Simulation summary

Mo2WTa (#216) by PBE -> density of states within about 0.2 eV of the Fermi level 0.438 states/eV per atom, mean Fermi velocity 7.244 10⁵ m/s
B2 AgMg (#221), (110) plane strained biaxially by +2.4% by r²SCAN -> density of states within about 0.2 eV of the Fermi level 0.272 states/eV per atom, mean Fermi velocity 13.23 10⁵ m/s, Drude plasma energy (mean over directions) 8.531 eV, resistivity times mean free path, ρλ (mean over directions) 9.388 10⁻¹⁶ Ω m², mean in-plane stress, positive in tension 2.933 GPa
β-tin by PBE -> density of states within about 0.2 eV of the Fermi level 0.502 states/eV per atom, mean Fermi velocity 12.35 10⁵ m/s, Drude plasma energy (mean over directions) 8.926 eV, Drude plasma energy (in the basal plane) 9.242 eV, Drude plasma energy (along c) 8.260 eV, resistivity times mean free path, ρλ (mean over directions) 8.348 10⁻¹⁶ Ω m²
In3La (#221), under uniaxial strain of +3% in the [110] direction by LDA -> density of states within about 0.2 eV of the Fermi level 0.495 states/eV per atom
B2 cobalt aluminide (#221), P = 5 GPa by vdW-DF-cx -> density of states within about 0.2 eV of the Fermi level 0.404 states/eV per atom, mean Fermi velocity 3.289 10⁵ m/s, Drude plasma energy (mean over directions) 4.079 eV, resistivity times mean free path, ρλ (mean over directions) 16.99 10⁻¹⁶ Ω m²
AlB2-type magnesium diboride (#191) by PBEsol -> density of states within about 0.2 eV of the Fermi level 0.232 states/eV per atom, mean Fermi velocity 8.490 10⁵ m/s, Drude plasma energy (mean over directions) 7.125 eV, Drude plasma energy (in the basal plane) 7.272 eV, Drude plasma energy (along c) 6.824 eV, resistivity times mean free path, ρλ (mean over directions) 8.939 10⁻¹⁶ Ω m²; vs lab value: plasma energy = 6.3 eV (roughly, along c, from the spectral weight below 1.7 eV, at room temperature, by ellipsometry and reflectivity, on a single crystal), plasma energy = 6.3 eV (in the basal plane, 295 K, ellipsometry and reflectivity)
BaCd (Pm-3m) by r²SCAN -> density of states within about 0.2 eV of the Fermi level 0.734 states/eV per atom, mean Fermi velocity 6.214 10⁵ m/s, Drude plasma energy (mean over directions) 4.596 eV, resistivity times mean free path, ρλ (mean over directions) 15.81 10⁻¹⁶ Ω m²
Ti2CGe MAX phase, P = 3 GPa by vdW-DF-cx -> density of states within about 0.2 eV of the Fermi level 0.384 states/eV per atom
fluorite-type Ga2Pt (#225), at the lattice parameters of AuGa2 by PBEsol -> density of states within about 0.2 eV of the Fermi level 0.456 states/eV per atom, mean Fermi velocity 9.032 10⁵ m/s, Drude plasma energy (mean over directions) 7.632 eV, resistivity times mean free path, ρλ (mean over directions) 8.404 10⁻¹⁶ Ω m²
BP (boron phosphide) (#194) by PBE+D3 -> density of states within about 0.2 eV of the Fermi level 0.265 states/eV per atom, mean Fermi velocity 10.48 10⁵ m/s, energy relative to the zinc blende structure 1175 meV/atom
rock-salt ZrC (Fm-3m) by LDA+SOC -> density of states within about 0.2 eV of the Fermi level 0.150 states/eV per atom
L12 TaRh3 (Pm-3m) by vdW-DF2 -> density of states within about 0.2 eV of the Fermi level 0.541 states/eV per atom, mean Fermi velocity 5.350 10⁵ m/s
TiNbSi (P3m1) by PBE -> density of states within about 0.2 eV of the Fermi level 0.753 states/eV per atom, mean Fermi velocity 3.647 10⁵ m/s
Pd (palladium), (001) plane strained biaxially by +1.5% by PBEsol -> density of states within about 0.2 eV of the Fermi level 2.115 states/eV per atom, mean Fermi velocity 2.997 10⁵ m/s, Drude plasma energy (mean over directions) 7.474 eV, Drude plasma energy (in the basal plane) 7.481 eV, Drude plasma energy (along c) 7.462 eV, resistivity times mean free path, ρλ (mean over directions) 4.056 10⁻¹⁶ Ω m²; vs lab value: unstrained Pd (Fm-3m): plasma energy = 5.5 eV, plasma energy = 6.5 eV (crystalline, Drude fit), plasma energy = 5.67 eV (from infrared Drude fit, optical)
AlTi2B (#194) by r²SCAN -> density of states within about 0.2 eV of the Fermi level 0.585 states/eV per atom, shear modulus (Hill average) 81.34 GPa, Young's modulus (Hill average) 198.1 GPa, elastic constant C11 220.1 GPa, elastic constant C12 76.42 GPa, elastic constant C13 55.91 GPa
GaNi2Hf (#225), at the lattice parameters of TaNi2Ga by LDA -> density of states within about 0.2 eV of the Fermi level 0.669 states/eV per atom, mean Fermi velocity 3.658 10⁵ m/s, largest spin moment on one atom 0.000 μB
L10 CuAu by PBE -> density of states within about 0.2 eV of the Fermi level 0.297 states/eV per atom, mean Fermi velocity 9.287 10⁵ m/s
Ga2CuIr (#123), at the lattice parameters of IrCuAl2 by r2SCAN+SOC -> density of states within about 0.2 eV of the Fermi level 0.319 states/eV per atom, mean Fermi velocity 5.408 10⁵ m/s
TiRhCoAl (P4mm) by r²SCAN -> density of states within about 0.2 eV of the Fermi level 0.598 states/eV per atom, mean Fermi velocity 2.858 10⁵ m/s
ZrHf2C2N (#164), at the lattice parameters of Hf2TaC2N by WC -> density of states within about 0.2 eV of the Fermi level 0.163 states/eV per atom
AlCuRu (#107), at the lattice parameters of NiCuAl by PBEsol -> density of states within about 0.2 eV of the Fermi level 0.910 states/eV per atom, mean Fermi velocity 3.098 10⁵ m/s, Drude plasma energy (mean over directions) 5.113 eV, Drude plasma energy (in the basal plane) 5.379 eV, Drude plasma energy (along c) 4.534 eV, resistivity times mean free path, ρλ (mean over directions) 7.070 10⁻¹⁶ Ω m²
Hf (hafnium) (#225) by r²SCAN -> density of states within about 0.2 eV of the Fermi level 1.339 states/eV per atom, mean Fermi velocity 4.832 10⁵ m/s
Zr2HfC3 (#164) by PBE -> density of states within about 0.2 eV of the Fermi level 0.145 states/eV per atom
AlNi (R-3m), on the lattice of AlCu by LDA -> density of states within about 0.2 eV of the Fermi level 0.438 states/eV per atom, mean Fermi velocity 5.907 10⁵ m/s, largest spin moment on one atom 0.000 μB